Computed values

Experiment gives LiO (P63/mmc) at ambient pressure an optical gap of 3.0 eV (powder, 295 K, UV/Vis diffuse reflectance). Calculations on LiO [P6̄2m] (at 9 gigapascals) with DFT-HSE06 yield a theoretical bandgap of 4.09 eV.
When VPt3 (phase not stated) is measured, the ordered moment is 1 μB (for V, 1.7 K, atomically ordered). Calculations on VPt₃ [Fmmm] with DFT-PBEsol yield a density of states within about 0.4 eV of the Fermi energy of 0.948 states/eV per atom, a near-E_F spin polarization of 17.13 % and a max. atomic spin moment m_s of 0.517 μB.
With DFT (LDA), we obtain for In2AlN2Sb [P3m1] (remark: doubtful) a density of states within about 0.2 eV of the Fermi energy of 0.259 states/eV per atom.
With DFT-r2SCAN, we obtain for CsScTe₂ [Ama2] a VRH shear modulus G of 2.94 GPa, an E_VRH of 7.63 GPa, a Poisson's ratio (Hill) of 0.297, an isotropic aggregate V_P of 1.689 km s⁻¹ and a S-wave velocity of the polycrystalline material of 0.908 km s⁻¹.
Measurements on unstrained TaS2 (2H, P63/mmc) find a highest zone-centre phonon of 400 cm⁻¹ (Raman spectroscopy). With HSE06+D3(BJ), we obtain for 2H-TaS₂ (ε_[11̄00] = +1.5%, uniaxial) (remark: without LO-TO splitting) a maximum zone-center phonon frequency (no LO-TO splitting) of 421 cm^-1.
With DFT-PBEsol, we obtain for MgScNO [Pmma] an average electron effective mass of 0.71 m_0.
With TM, we obtain for Ta₄N₃ [I4/mmm] (ε_[001] = +2.4%, uniaxial) a density of states within about 0.2 eV of the Fermi energy of 0.298 states/eV per atom.
Calculations on BaZnPt₂O₆ [Amm2] with DFT-r2SCAN yield a static dielectric constant κ of 13.7.